KTi₆Bi₂ (space group P4/mmm, tetragonal) was studied in DFT (r2SCAN) (remark: the magnetic order is undecided), where its max. atomic moment equals 0.53 μB, its μ_0M_s equals 0.06 T and its unsigned degree of spin polarisation at E_F equals 7 %.
Er₄Pt₃Ga (space group Pmm2, orthorhombic) was studied in anisotropic Eliashberg theory in r²SCAN, where its superconducting transition temperature from anisotropic Eliashberg theory with the r2SCAN functional equals 0.4 K.
Within DFT (r2SCAN), W₁₅O₃₇N₃ (space group C2/m, monoclinic) is found to have a rigidity modulus of 99 GPa and a Young's modulus of 261 GPa.
Within r²SCAN+U, AlRh₃Ir₈V₁₂O₄₈ (space group C2/m, monoclinic) is found to have a magnetic moment of 0.00 μ_B/atom.
spinel zinc cobaltite (temperature: 300) was studied in Boltzmann equation in PET-MAD, on a structure that the potential relaxed and DFT didn't, where its average lattice thermal conductivity at room temperature from the Boltzmann transport equation with a machine-learned potential equals 54.65 W/m·K, its largest principal value of the lattice thermal conductivity tensor at room temperature (machine learning interatomic potential, phonon BTE) equals 54.65 W/m·K, its smallest principal value of the MLIP-based BTE lattice thermal conductivity tensor at room temperature equals 54.65 W/m·K, its anisotropy factor κ_lat(max)/κ_lat(min) at room temperature from the BTE with MLIP force constants equals 1.00, its MLIP-BTE average κ_lat at room temperature with no isotope scattering equals 57.29 W/m·K and its phonon ⟨Γ/ω⟩ at room temperature (MLIP, BTE) equals 0.34 %.
The (211) surface of Er3MgHg4 (space group Im-3m) was studied in DFT (LDA), where its γ_surf equals 1.22 J/m2.
Ti8Ta5N15 (space group P-1) was studied in DFT (r2SCAN), where its ΔH_f equals -1.65 eV atom⁻¹.
MnFeO₃ (space group P2₁, monoclinic) was studied in r²SCAN+U, where its computed bandgap energy equals 0.78 eV.
Pb₃Sb₈S₁₅ (space group C2/c, monoclinic) was studied in r²SCAN+rVV10, averaged at 300 K, where its ⟨m_h*⟩ equals 1.44 m_0.
Within r²SCAN+rVV10, Hg₂As₃P (space group Cm, monoclinic) is found to have a phonon mean-free-path at a normalised accumulated thermal conductivity of 0.5 at room temperature (Peierls–Boltzmann equation, r²SCAN) of 35.7 nm and a four-phonon (4ph) share of scattering among the phonons responsible for heat transport at room temperature from the Peierls–Boltzmann equation in r2SCAN of 18.0 %.
Ta₄WSb₃As (space group Cm, monoclinic) was studied in r²SCAN+rVV10, where its K_0 equals 125 GPa.
Within a learned potential, harmonic, on a structure that the potential relaxed and DFT didn't, iron vanadate (FeVO₄) (space group I4₁md, tetragonal) is found to have a lowest zone-center optical phonon frequency (MLIP, imaginary shown as negative) of -277 cm-1, a highest Γ-point phonon frequency without LO-TO splitting (machine-learning potential) of 808 cm-1, a minimum phonon frequency over cell-doubling q-points with a machine-learned interatomic potential (negative values denote imaginary frequencies) of -250 cm-1, a frequency of the most unstable phonon mode with a machine-learned interatomic potential (negative, or 0 if all modes are stable) of -277 cm-1 and a highest phonon frequency from a machine-learned interatomic potential of 831 cm-1.
Na₄Pd₂TeSe₂S (space group Cm, monoclinic) was studied in hybrid DFT (HSE06), where its computed smallest valence-to-conduction band separation at the same k-point equals 2.06 eV.
Within r²SCAN+U, AlVWO₆ (space group P4₂nm, tetragonal) (remark: the magnetic order is undecided) is found to have a max. atomic moment of 1.51 μB, a μ_0M_s of 0.26 T and a FM stabilisation energy against the most favourable competing order of 0.0 meV per magnetic atom.
Ag2Be9S10 (space group P-4m2) was studied in DFT (r2SCAN), where its rigidity modulus equals 51 GPa and its Young's modulus equals 130 GPa.
K₄ZnGa₁₂P₁₀ (space group I4̄3m, cubic) (temperature: 300) was studied in DFT (r2SCAN), where its four-phonon (4ph) share of scattering among the phonons responsible for heat transport at room temperature from the Peierls–Boltzmann equation in r2SCAN equals 6.7 % and its phonon mean-free-path at a normalised accumulated thermal conductivity of 0.5 at room temperature (Peierls–Boltzmann equation, r²SCAN) equals 91.2 nm.
MgHfTiO5 (space group Pnma) (temperature: 300) was studied in Boltzmann equation in PET-MAD, on a structure that the potential relaxed and DFT didn't, where its average lattice thermal conductivity at room temperature from the Boltzmann transport equation with a machine-learned potential equals 4.53 W/m·K, its largest principal value of the lattice thermal conductivity tensor at room temperature (machine learning interatomic potential, phonon BTE) equals 7.30 W/m·K, its smallest principal value of the MLIP-based BTE lattice thermal conductivity tensor at room temperature equals 2.92 W/m·K, its anisotropy factor κ_lat(max)/κ_lat(min) at room temperature from the BTE with MLIP force constants equals 2.50, its MLIP-BTE average κ_lat at room temperature with no isotope scattering equals 4.54 W/m·K and its phonon ⟨Γ/ω⟩ at room temperature (MLIP, BTE) equals 3.40 %.
La3Sb2S (space group P-3m1) was studied in r²SCAN+rVV10, where its computed bandgap energy equals 0.00 eV.
When BiB3O6 (C2) is measured, the band gap is 4.55 eV (single crystal). alpha-bismuth triborate (space group C2, monoclinic) was studied in hybrid DFT (HSE06), where its computed bandgap energy equals 5.29 eV.
HgZn₂AsI₃ (space group Pmm2, orthorhombic) was studied in r²SCAN+rVV10, where its K_0 equals 24 GPa.
AgZn₂BO₄ (space group I4̄2m, tetragonal) was studied in DFT (r2SCAN), where its phonon thermal conductivity κ_ph in the direction where it is highest, from the Boltzmann equation with r2SCAN at room temperature equals 7.15 W/m·K.
Within Boltzmann equation in PET-MAD, on a structure that the potential relaxed and DFT didn't, Au7InGa6O14 (space group R-3) (temperature: 300, grain: 50) is found to have a MLIP-BTE ratio of four-phonon to total scattering for heat-conducting modes at room temperature of 10.2 %, a Λ at κ_cum/κ_L = 0.5 (MLP-based phonon BTE, 300 K) of 65.5 nm, a phonon thermal conductivity along a at room temperature from the BTE with MLIP force constants of 8.98 W/m·K, a phononic thermal conductivity κ_ph parallel to the crystallographic b axis at room temperature from the BTE with a machine learning potential (MLP) of 8.98 W/m·K, a lattice thermal conductivity κ_L in the c direction at room temperature from the phonon BTE with a machine learning interatomic potential of 15.50 W/m·K and a mean LTC in 50 nm grains at room temperature from Boltzmann transport calculations using a machine-learned force field of 5.51 W/m·K.
Within DFT (r2SCAN), Co7Ni8Ga (space group P4/mmm) is found to have an atomic volume of 10.8 Å³ per atom.
Within DFT (PBEsol), SmNiC2 (space group Amm2) is found to have a resistivity of a square wire of width 8 nm at room temperature of 51.5 μΩ-cm.
Within DFT (r2SCAN), brannerite-type magnesium metavanadate is found to have a density of 3.66 g cm⁻³, a formation energy with respect to competing phases of 13 meV/atom and a cohesive energy of 5.77 eV atom⁻¹.
A (010)-oriented surface of Ti₃SnO₈ (space group Immm, orthorhombic) was studied in r²SCAN+rVV10, where its γ_surf equals 0.93 J/m2.
Within DFT (r2SCAN), MgNi₄As₂ (space group P4₂/mnm, tetragonal) is found to have a r2SCAN plasma frequency of 3.61 eV, a r2SCAN resistivity of a square wire of width 8 nm at room temperature of 32.7 μΩ-cm, an electrical resistivity due to phonon scattering at 77 K, calculated with Ziman's formula and the r2SCAN functional of 4.94 μΩ-cm, a τ_Drude (300 K, r2SCAN) of 12.2 fs, a temperature coefficient of resistivity (TCR) due to electron-phonon scattering at room temperature of 0.361 % per K and a r2SCAN electrical resistivity anisotropy ratio (max/min) of 1.67.
Zr8S13Cl (space group R3) was studied in DFT (r2SCAN), where its rigidity modulus equals 32 GPa and its Young's modulus equals 79 GPa.
WMoTe₄ (space group P6̄m2, hexagonal) was studied in r²SCAN+rVV10, where its magnetic moment equals 0.00 μ_B/atom.
Within DFT (r2SCAN), a (010)-oriented surface of Ag₂AuPSe₄ (space group Pmn2₁, orthorhombic) is found to have a γ_surf of 0.14 J/m2.
Within Boltzmann equation in PET-OMat, on a structure that the potential relaxed and DFT didn't, CuPtO₂ (space group Pmna, orthorhombic) (temperature: 300) (remark: without scattering by spins) is found to have an average lattice thermal conductivity at room temperature from the Boltzmann transport equation with a machine-learned potential of 26.84 W/m·K, a largest principal value of the lattice thermal conductivity tensor at room temperature (machine learning interatomic potential, phonon BTE) of 34.31 W/m·K, a smallest principal value of the MLIP-based BTE lattice thermal conductivity tensor at room temperature of 18.78 W/m·K, an anisotropy factor κ_lat(max)/κ_lat(min) at room temperature from the BTE with MLIP force constants of 1.83, a MLIP-BTE average κ_lat at room temperature with no isotope scattering of 27.27 W/m·K and a phonon thermal conductivity along a at room temperature from the BTE with MLIP force constants of 34.31 W/m·K.
Within Eliashberg theory (on r²SCAN's linear response, with PBEsol's spin-orbit correction), TlBi (space group P2₁/m, monoclinic) (spin-orbit: if heavy) is found to have a clean-limit coherence length (r2SCAN, with any SOC correction) of 43 nm, a relative spread of the superconducting gap over the Fermi surface (r2SCAN, with any SOC correction) of 19 % and a λ⟨ω²⟩ (r2SCAN, with any SOC correction) of 36 meV².